Computed values

| Crystal | Space group | System | Theory | Volume [Å³/atom] | measured |
|---|---|---|---|---|---|
| ZnO (zinc oxide) | - | biaxial ε∥ = -2.4%, (10-10) plane | r2SCAN+D4 | 11.5 | unstrained ZnO (P63mc): volume = 11.90 Å³/atom (293 K, diffraction) |
| Ga2AlN2As | P3m1 | pressurized to 6 GPa | PET-MAD-S 1.6 (machine-learned potential) | 13.6 | - |
| CdScSbTe | R3m | - | DFT-r2SCAN | 35.5 | - |
| Ba2ReH7 | Cm | biaxial ε∥ = -1.6%, (001) plane | vdW-DF3-opt2 | 13.9 | - |
| CoNiCuSn2 | P3m1 | - | r2SCAN-L | 15.8 | - |
| ScAu4Sn | F-43m | - | DFT-r2SCAN | 19.9 | - |
| Cd6Se3Te2S | P31m | - | DFT-PBEsol | 29.4 | - |
| CuAu-I-type PtMn | - | biaxial ε∥ = +0.75%, (110) plane | DFT-PBEsol | 14.0 | unstrained PtMn (P4/mmm): volume = 14.66 Å³/atom (diffraction) |
| SbS2 | C2/m | biaxial ε∥ = +0.5%, (001) plane | optB86b-vdW | 23.2 | - |
| Cs2SeF2Br4 | I4/mmm | - | r2SCAN+D3(BJ)-ATM | 32.2 | - |
| MgVBr4 | P2/m | - | PET-OMat-S+D3(BJ) (machine-learned potential) | 25.5 | - |
| LaIrZn | P-6m2 | - | SOGGA | 21.0 | - |